First-principles data

## Li2ClF (space group #123)
PET-MAD-S 1.6 (machine-learned potential) results
cell volume per atom: 13 Å³ per atom

## CdHgZnSe3 (space group #156)
PET-MAD-S 1.6 (machine-learned potential) results
second-order elastic constant C44: 15.83 GPa
ν_VRH: 0.344
isotropic aggregate V_P: 3.436 km/s
transverse wave speed c_T in a polycrystalline solid: 1.675 km/s
θ_D from the mean sound velocity: 186.8 K

## Ti3GeO8 (space group #71)
SevenNet-l3i5 (machine-learned potential) results
cell volume per atom: 10 Å³ per atom

## Cs2LiInCl6 (space group #166), biaxial ε_∥ = +0.8%, (0001) plane
r2SCAN results
harmonic mean of the directional hole effective masses: 1.766 m0
strain energy per atom: 0.346 meV per atom
mean in-plane normal stress in the tension-positive convention: 0.315 GPa

## h-BN, uniaxially strained by +3% along [11-20], zero transverse strain
rev-vdW-DF2 results
mean distance to the closest neighbouring atom: 1.457 Å
min. N–1NN distance: 1.457 Å
longest N–X distance (X = first-shell neighbor): 1.478 Å

## HfZrTi2Si2Ge2 (space group #6), biaxial ε_∥ = -1%, (100) plane
MACE-MPA-0 (machine-learned potential) results
strain energy per atom: 2.707 meV per atom
mean in-plane normal stress in the tension-positive convention: -2.632 GPa

## Cs2CuAlCl6 (space group #164)
PBEsol results
second-order elastic constant C33: 44.84 GPa
second-order elastic constant C44: 2.81 GPa

## cubic SrTiO3, biaxial ε_∥ = +0.8%, (001) plane
rigid-ion Morse (force field) results
strain energy per atom: 1.205 meV per atom
mean in-plane normal stress in the tension-positive convention: 1.973 GPa

## GaAs (space group P63/mmc)
GFN1-xTB (tight binding) results
cell volume per atom: 20 Å³ per atom
measured: GaAs (F-43m): volume 22.59 Å³/atom (diffraction)

## tetradymite-type Sb2SeTe2, uniaxial strain ∥ [11-20]: +1.5%
LDA results
strain energy per atom: 1.234 meV per atom
uniaxial stress σ (positive in tension): 0.917 GPa

## β-GaN, +2.4% biaxial strain in (001), no Poisson relaxation
GW (G0W0@PBE) results
calculated band gap E_g: 2.4 eV
measured: unstrained GaN (cubic, F-43m): band gap 3.23 eV (300 K)

## InGaSb2 (space group #156)
PET-OMat-S (machine-learned potential) results
enthalpy of formation: -0.1 eV atom⁻¹

## Ga4Al4N3As5 (space group #6)
RPBE results
remark: doubtful: it includes the strain energy of another functional's geometry
enthalpy of formation: -0.3 eV atom⁻¹

## CdMnS2 (space group #8)
PBE results
a-axis lattice constant: 6.968 Å
cell parameter along the b axis: 4.075 Å
c-axis lattice parameter: 7.039 Å
ρ: 4.075 g/cm³
mean distance to the closest neighbouring atom: 2.437 Å
conventional-cell β: 109.3 deg

## NiCuIn3 (space group #156), uniaxial strain ∥ [1-100]: -1%
PET-OMat-S (machine-learned potential) results
strain energy per atom: 0.433 meV per atom
uniaxial stress σ (positive in tension): -0.757 GPa

## CuTlAl (space group #69)
LDA results
cell volume per atom: 19 Å³ per atom

## K3BiSbCl9 (space group #156)
PBEsol results
calculated band gap E_g: 2.6 eV

## CrHfCN (space group #160)
PBE results
remark: not the ground state
density of states within about 0.2 eV of the Fermi energy: 0.503 states/eV per atom
avg. Fermi velocity v_F: 3.203 10⁵ m/s
spin polarization near E_F: 52.52 %
largest on-site spin moment: 2.134 μB

## FeCl2, 2D slab
PBE results
work function φ: 5.4 eV

## Heusler Co2MnSi, +6.75% [110]/[001] shear strain
WC results
density of states within about 0.2 eV of the Fermi energy: 0.303 states/eV per atom
avg. Fermi velocity v_F: 5.144 10⁵ m/s
spin polarization near E_F: 97.37 %
largest on-site spin moment: 2.843 μB
measured: unstrained Co2MnSi (L21, Fm-3m): ordered moment 3.6 μB (for Mn)

## wurtzite GaP (space group P63mc), -0.75% biaxial strain in the (0001) plane
GW (G0W0@PBEsol) results
calculated band gap E_g: 2.0 eV
measured: GaP (P63mc): band gap 2.19 eV (nanostructure, film, 10 K, photoluminescence excitation)

## ZnSiN2 (space group #160), biaxial ε_∥ = +1.6%, (0001) plane
PBE+D3(BJ) results
lattice strain perpendicular to the (0001) planes: -0.780 %

## GeSi2 (space group #74), at a pressure of 4.5 GPa
PBE0@PBE results
calculated band gap E_g: 1.6 eV

## VMnAl2B2 (space group #38), biaxial ε_∥ = +2%, (001) plane
r2SCAN results
density of states within about 0.2 eV of the Fermi energy: 0.307 states/eV per atom
spin polarization near E_F: -29.53 %
largest on-site spin moment: 2.040 μB

## ScTeCl, 2D slab, uniaxially strained by +1% along a shortest lattice vector
PBEsol results
ionization energy: 7.0 eV

## GaAlP2 (space group #156)
PBE results
bulk modulus: 80 GPa

## GeSi7 (space group #38)
PET-OMAD-S (machine-learned potential) results
remark: without LO-TO splitting
ω_max(Γ): 497 1/cm

## TaNO (space group #12), uniaxial strain ∥ [010]: +1.5%
PBEsol results
longest N–X distance (X = first-shell neighbor): 2.189 Å
mean lateral strain ε_lat: -0.434 %

## PbSi7C8 (space group #160)
rSCAN results
remark: doubtful: it includes the strain energy of another functional's geometry
enthalpy of formation: 0.0 eV atom⁻¹

## Sn7Si (space group #8), biaxial ε_∥ = +0.75%, (001) plane
r2SCAN+D3(BJ) results
density of states within about 0.2 eV of the Fermi energy: 0.045 states/eV per atom

## Li2NiH4 (space group I4/mmm)
PBE results
cell volume per atom: 8 Å³ per atom

## LiBiTi2O6 (space group R3), +2% biaxial strain in the (0001) plane
r2SCAN+SOC results
strain energy per atom: 7.556 meV per atom
mean in-plane normal stress in the tension-positive convention: 5.126 GPa